First-principles data

## nickel (Ni)
GGA-PBEsol results
volume per atom: 10 A^3/atom
experiment: volume 10.94 Å³/atom (293 K, diffraction)

## CdHgZnSe3 (Cm), (010) surface, 6.3 Å film
DFT-LDA results
remark: doubtful: it includes the strain energy of another functional's geometry
surface energy: 0.5 J/m²

## Ag2V3S6Te (P-62m), (10-10) surface plane, 4.7 Å film
SG4 results
work function φ: 4.8 eV

## TiMn2Pt (P4/mmm), Zr atom occupying a Ti lattice site (Zr_Ti), 1 in 8
PBEsol+DMFT results
largest screened d-shell local moment in the paramagnetic phase: 3.101 μ_B
maximum equal-time d-shell moment: 3.374 μ_B

## MnRu5Ga4 (P4/mmm), (101) surface plane, 11.7 Å film
GGA-PBEsol results
calculated bandgap energy: 0.0 eV

## zinc orthotitanate (Zn2TiO4) (Fd-3m), neutral Ti-site vacancy (V_Ti), 28-atom cell, from the pure elements
MS-B86bl results
remark: doubtful: it includes the strain energy of another functional's geometry
energy of formation: 13.1 eV

## CdZn3O4 (P21), neutral interstitial Cd (Cd_i), 32-atom cell, from the pure elements
HSE results
remark: doubtful: it includes the strain energy of another functional's geometry
energy of formation: 2.7 eV

## SrLaAg2Ge2 (P-3m1), (11-20) surface plane, 6.8 Å film
EV93 results
calculated bandgap energy: 0.0 eV

## Hf3Zn3N (Fd-3m), Ag atom occupying a Zn lattice site (Ag_Zn) (6-fold site), 1 in 12
r²SCAN+D3(BJ) results
average DOS within approximately ±0.4 eV of the Fermi level: 0.555 states/eV per atom

## Zr3AuN (Pm-3m)
vdW-DF-C09 results
volume per atom: 17 A^3/atom

## Mn2Fe5Al (I4/mmm), (100) surface plane, 9.7 Å film
GGA-PBEsol results
average DOS within approximately ±0.2 eV of the Fermi level: 1.321 states/eV per atom
spin polarisation in the vicinity of the Fermi level: 18.62 %
largest atomic spin magnetic moment: 2.431 μ_B

## Ca3Y3P3TeS2 (Cm)
GGA-PBEsol results
reciprocal of the direction-averaged inverse hole effective mass: 0.501 m_0
G_Hill: 44.77 GPa
aggregate Young's modulus Y (VRH): 109.5 GPa
frequency of the highest optical mode at Γ in the computed cell: 314.1 cm⁻¹
CaYPTe–CaYPS mixing energy (R3m endmembers as reference): 23.73 meV atom⁻¹
Voigt-Reuss-Hill Poisson ratio ν_VRH: 0.223